Calculated properties

[DFT-PBEsol] Pb3CdSSe3 (R3m), +2% biaxial strain in the (0001) plane: lattice constant a = 4.286 Å, lattice constant c = 40.05 Å, density = 7.841 g/cm³, mean distance to the nearest neighbour = 2.949 Å, shortest distance from Cd to its first shell of neighbours = 2.872 Å, longest distance from Cd to its first shell of neighbours = 2.873 Å
[DFT-PBE] Li4ZrS3O (Cmc21), -1.6% uniaxial strain along [100]: lattice constant a = 9.619 Å, lattice constant b = 8.837 Å, lattice constant c = 7.452 Å, density = 2.424 g/cm³, mean distance to the nearest neighbour = 2.154 Å, shortest distance from O to its first shell of neighbours = 1.973 Å
[PBE+U] RbK2VO3 (P213): lattice constant a = 8.770 Å
[DFT-PBEsol] Ru2CoNi (P2/m): lattice constant a = 2.541 Å, lattice constant b = 4.221 Å, lattice constant c = 4.615 Å, density = 10.78 g/cm³, mean distance to the nearest neighbour = 2.488 Å, β of the conventional cell = 95.56 °
[DFT-PBE] GaAl2N3 (Cm), +0.5% isotropic strain within the (001) plane: lattice constant a = 11.63 Å, lattice constant b = 3.173 Å, lattice constant c = 7.455 Å, density = 4.139 g/cm³, mean distance to the nearest neighbour = 1.916 Å, shortest distance from Al to its first shell of neighbours = 1.898 Å
[DFT (LDA)] ordered CsHgSbSe0.5S2.5 (Cm): lattice constant a = 14.99 Å, lattice constant b = 4.085 Å, lattice constant c = 10.96 Å, density = 5.688 g/cm³, mean distance to the nearest neighbour = 2.662 Å, β of the conventional cell = 90.36 °
[DFT-PBE] Nb9Co4Ge (I4/mcm): lattice constant a = 13.21 Å, lattice constant c = 5.062 Å [measured: a = 13.278, c = 5.042 Å (diffraction)]
[PBE+D3(BJ)] WReSe4 (Cm), -0.8% biaxial strain in the (100) plane: lattice constant a = 13.08 Å, lattice constant b = 3.208 Å, lattice constant c = 5.640 Å, density = 9.737 g/cm³, mean distance to the nearest neighbour = 2.513 Å, shortest distance from Re to its first shell of neighbours = 2.493 Å
[DFT-PBEsol] PdNiSi2 (P4mm): lattice constant a = 3.222 Å, lattice constant c = 4.893 Å, density = 7.235 g/cm³, mean distance to the nearest neighbour = 2.359 Å
[DFT-PBEsol] InCu3O2 (R-3m), under 7.5 GPa: lattice constant a = 5.476 Å, lattice constant c = 9.642 Å, density = 6.713 g/cm³, mean distance to the nearest neighbour = 1.904 Å
[DFT-PBE] Hf2Mo2C3 (R3m), +3% isotropic strain within the (11-20) plane: lattice constant a = 3.275 Å, lattice constant c = 30.82 Å, density = 10.44 g/cm³, mean distance to the nearest neighbour = 2.179 Å, shortest distance from C to its first shell of neighbours = 2.045 Å, longest distance from C to its first shell of neighbours = 2.416 Å
[DFT-PBE] Sr2TiSnO6 (I4/m), ε_[001] = +1%, uniaxial: lattice constant a = 5.638 Å, lattice constant c = 8.198 Å, density = 5.579 g/cm³, mean distance to the nearest neighbour = 2.120 Å, shortest distance from Sr to its first shell of neighbours = 2.631 Å, longest distance from Sr to its first shell of neighbours = 3.109 Å
[PBE+U] Rb3CrF7 (P4/mbm): lattice constant a = 8.300 Å, lattice constant c = 5.933 Å [measured: a = 8.084, c = 5.902 Å (diffraction)]
[DFT-PBEsol] α′-CoFe: lattice constant a = 2.798 Å, density = 8.701 g/cm³, mean distance to the nearest neighbour = 2.423 Å [measured: a = 2.856 Å (wairauite), density = 8.23 g/cm³ (wairauite, calculated from X-ray cell)]
[DFT-PBEsol] GeZnO2 (P4/nmm): lattice constant a = 3.810 Å, lattice constant c = 8.039 Å, density = 4.838 g/cm³, mean distance to the nearest neighbour = 2.047 Å
[PBE+D3(BJ)] TiMoS4 (P-6m2), -3% isotropic strain within the (0001) plane: lattice constant a = 3.122 Å, lattice constant c = 11.98 Å, density = 4.469 g/cm³, mean distance to the nearest neighbour = 2.386 Å, shortest distance from Mo to its first shell of neighbours = 2.392 Å, longest distance from Mo to its first shell of neighbours = 2.392 Å